Simulation summary

Ag₂CdS₂ in P2₁/c | DFT (r2SCAN) | wavenumber of the lowest-lying optical phonon at the Brillouin zone centre (negative if imaginary): -25.46 cm⁻¹
CuAg₄Zn₄ in I4/mmm | HISS | calculated E_gap: 0.00 eV
Mg2Sc2Pt3 in R-3m, +1.5% biaxial strain in the (0001) plane | SCAN+rVV10 | density of electronic states g(E) within roughly 0.2 eV on either side of the Fermi level: 0.534 states/eV per atom | E_strain: 5.059 meV/atom | average in-plane normal stress (+ tensile, − compressive): 3.264 GPa
Ba3In2O6 in I4/mmm, +1.5% uniaxial strain along [100], other dimensions held | optB88-vdW | harmonic average of the effective mass of holes over crystal directions: 1.364 m_0
AsOF in P2₁, -0.5% biaxial strain in the (010) plane | rev-vdW-DF2 | lattice constant a: 3.982 Å | b: 4.420 Å | cell parameter along the c axis: 5.605 Å | calculated density: 3.720 g/cc | mean distance to the closest neighbouring atom: 1.815 Å | minimum first-shell coordination distance d_min of F: 1.826 Å
C₂H₈IN in C2/m | N12 (remark: doubtful: it includes the strain energy of another functional's geometry) | ΔHf: -0.27 eV atom⁻¹
FrK2AgAu2P2 in C2/m | DFT (PBEsol) | Im(ñ) at 193 nm: 1.147
C₃₀H₁₀F₆N₂O₄S₂ in P2₁/c, at 2 GPa | r2SCAN+D3(BJ) | mean atomic volume: 9.8 Å³/atom; vs measured: C30H10F6N2O4S2 (P21/c) at ambient pressure: volume = 11.15 Å³/atom (296 K, diffraction)